Li2CdSnSe4 (Pna21): theory against experiment

Band gap. Experiment gives 2.2 eV (powder, diffuse reflectance). Calculations give 2.51 eV with HSE and 1.99 eV with r2SCAN+rVV10.

Volume. Measurements give 25.80 Å³/atom (293 K, diffraction). Calculations give 25.97 Å³/atom with r2SCAN+rVV10.